Simulation summary

Y2RuZn2 (I4/mmm) by GGA-PBEsol (remark: without LO-TO splitting) => ω_max(Γ) 201 cm-1
In3AlNAs3 (Pmm2), at 2 GPa by HSE06 hybrid DFT (remark: without LO-TO splitting) => ω_max(Γ) 445 cm-1
ReCu4In (F-43m) by PET-OMat-S (machine-learned potential) (remark: without LO-TO splitting) => ω_max(Γ) 345 cm-1
Sc3PtO (Pm-3m) by GGA-PBEsol (remark: without LO-TO splitting) => ω_max(Γ) 506 cm-1
L10 VIr, +3.6% [110]/[001] shear strain by MACE-MPA-0 (machine-learned potential) (remark: without LO-TO splitting) => ω_max(Γ) 221 cm-1
HfTiMnPt (P4mm) by HSE06 hybrid DFT (remark: without LO-TO splitting) => ω_max(Γ) 333 cm-1
MgCd3Te4 (P-4m2) by HSE06 hybrid DFT (remark: without LO-TO splitting) => ω_max(Γ) 266 cm-1
MgO (magnesium oxide) (R3m) by GGA-PBEsol (remark: without LO-TO splitting) => ω_max(Γ) 636 cm-1; vs experiment: MgO (rocksalt, Fm-3m): highest zone-centre phonon 396 cm⁻¹ (single crystal, 300 K, infrared spectroscopic ellipsometry)